DFT results

compound & symmetry & case & method & remark & result & measured \\
\hline
ZnV₄C₂S & P6̄m2 & - & BEEF-vdW & - & density of electronic states g(E) within roughly 0.4 eV on either side of the Fermi level 0.654 states/eV per atom & - \\
CuAg₂AsO₄ & P1 & potassium substitutional on silver (8-fold site), 1 out of 10 & r²SCAN & - & energy of substitution -2.9 eV & - \\
Ta2GaC MAX phase & P63/mmc & Li substituting for Ga, 1 in 8 & SOGGA11 & doubtful: it includes the strain energy of another functional's geometry & energy of substitution 0.5 eV & - \\
Cd2ZnSSe2 & P3m1 & - & DD-PBE0 & - & theoretical widest DOS gap near the Fermi level E_F 1.700 eV; theoretical ε(lowest unoccupied) − ε(highest occupied) 1.700 eV & - \\
CoFe₂ & I4/mmm & - & SevenNet-l3i5 (machine-learned potential) & - & heat of formation -0.2 eV/atom & - \\
AlIn₄P₅(100) & I4̄m2 & film 6.1 angstroms in thickness & HSEsol & - & E_vac − E_CBM 4.6 eV & - \\
Sn₂Zn₂Eu(100) & P4/nmm & film 9.1 angstroms in thickness & HSE06 & - & density of electronic states g(E) within roughly 0.2 eV on either side of the Fermi level 0.219 states/eV per atom; spin polarisation near the Fermi level -4.33 %; maximum spin magnetic moment on a single atom 7.004 μB & - \\
Al₄CuPt & C2/m & - & r2SCAN+SOC & - & density of electronic states g(E) within roughly 0.4 eV on either side of the Fermi level 0.327 states/eV per atom & - \\
NbTe₅ & Cmcm & 2D sheet, 1L & r2SCAN+D3(BJ) & - & energy of cleavage 0.3 J/m² & - \\
Zn₂CoSc₃ & P4/mmm & - & r²SCAN & - & average volume per atom 18 Å³ per atom & - \\
AlW₂NbN₄ & P3m1 & - & r2SCAN+SOC & - & density of electronic states g(E) within roughly 0.2 eV on either side of the Fermi level 0.380 states/eV per atom & - \\
Al₂Ag₄La & I4/mmm & - & r²SCAN & - & heat of formation -0.3 eV/atom & - \\
Al₂CoS₄ & I4₁/amd & mercury substitutional on aluminum, 1 out of 8 & r2SCAN+rVV10 & not the ground state; doubtful: the moment doesn't fit the electron count, so bands are partly filled on this k-mesh & total magnetic moment per cell 11.44 μB; maximum spin magnetic moment on a single atom 2.393 μB & - \\
SrP2 & P21/c & - & PBEsol & - & a-axis length 6.059 Å; length of lattice vector b 11.72 Å; lattice parameter c 7.371 Å; density 3.543 g/cm^3; avg. NN distance r_NN 2.479 Å; lattice parameter β (conventional cell) 126.5 degrees & a = 6.12, b = 11.818, c = 7.441 Å (on the paper's own axes) \\
AuMgBa₂ & - & (110)-cut slab, ~8 Å thick, indexed on the ordered crystal's axes, outermost Au replaced by Cu & HSE06 & - & work function φ 2.3 eV & - \\
In₃Pd₁₃ & Amm2 & cadmium substitutional on indium (next to 1 In and 11 Pd), 1 out of 6 & HISS & - & density of electronic states g(E) within roughly 0.4 eV on either side of the Fermi level 0.395 states/eV per atom & - \\
Mo₂W₄NbTa & P4̄m2 & zirconium substitutional on tungsten (site 1 of 3), 25% Zr doping & HISS & - & density of electronic states g(E) within roughly 0.4 eV on either side of the Fermi level 0.643 states/eV per atom & - \\
SnRh₄Y₂Mg₂Si₃ & Cm & - & r²SCAN & - & heat of formation -0.9 eV/atom & - \\
Zn₅Mg₃S₅Se₃ & Pm & copper substitutional on zinc (site 4 of 5), 1 out of 10 & PBEsol & doubtful: the moment doesn't fit the electron count, so bands are partly filled on this k-mesh & total magnetic moment per cell 0.556 μB; maximum spin magnetic moment on a single atom 0.173 μB & - \\
LuSr₅O₁₂ & P1 & pair arrangement: intermediate & HSE06 & - & theoretical widest DOS gap near the Fermi level E_F 4.462 eV; theoretical ε(lowest unoccupied) − ε(highest occupied) 4.462 eV & - \\
CuAg₃Pd₄ & C2/m & mercury substitutional on silver (next to 4 Ag and 8 Pd), 1 out of 12 & r²SCAN & - & energy of substitution -0.3 eV & - \\
Ir₅TiSc₄(110) & P4/mmm & film 8.7 angstroms in thickness & HSE06 & doubtful: it includes the strain energy of another functional's geometry & surface energy 2.2 J/m² & - \\
Sr4SnS5 & I4/m & - & HSE06 & - & strong-absorption edge at α = 10 × 10⁴ cm⁻¹ 2.150 eV; n at 193 nm 1.802; k (193 nm) 1.182 & - \\
Hf3Mn2Ir & P4/mmm & (110) surface, 8.9 Å film & PBEsol & - & density of electronic states g(E) within roughly 0.2 eV on either side of the Fermi level 0.910 states/eV per atom; spin polarisation near the Fermi level -57.06 %; maximum spin magnetic moment on a single atom 2.487 μB & - \\
KHSe₃(100) & P1̄ & film 18.9 angstroms in thickness & HSE06 & doubtful: it includes the strain energy of another functional's geometry & surface energy 0.1 J/m² & - \\
Al₅In₂P₄As₃ & R3m & neutral antisite phosphorus on the aluminum sublattice (site 1 of 5), relative to the pure elements, supercell of 42 atoms & PET-OMat-S (machine-learned potential) & - & formation energy E_f 2.8 eV & - \\
InAg₂Mg₈ & Imm2 & - & HSE06 & - & theoretical electronic band gap 0.0 eV & - \\
RhSn2 & I4/mcm & (101) surface, 6.4 Å film & rev-vdW-DF2 & doubtful: it includes the strain energy of another functional's geometry & surface energy 1.0 J/m² & - \\
9R Li(0001) & - & film 5.0 angstroms in thickness & HSE06 & doubtful: it includes the strain energy of another functional's geometry & surface energy 0.5 J/m² & - \\
Hf2ZrNbN3 & R3m & (11-20) surface, 7.9 Å film & BEEF-vdW & - & density of electronic states g(E) within roughly 0.2 eV on either side of the Fermi level 0.558 states/eV per atom & - \\
2H delafossite AlAgO₂ & - & - & TPSSh & - & theoretical widest DOS gap near the Fermi level E_F 2.400 eV; theoretical ε(lowest unoccupied) − ε(highest occupied) 2.400 eV & AlAgO2 (Pna21): band gap = 2.83 eV \\
AgPdF₄ & C2/c & chlorine substitutional on fluorine (2-fold site), 1 out of 16 & r²SCAN & doubtful: the average over energy may be far from the value at the Fermi level itself, and can even change the other way & density of electronic states g(E) within roughly 0.4 eV on either side of the Fermi level 0.441 states/eV per atom & - \\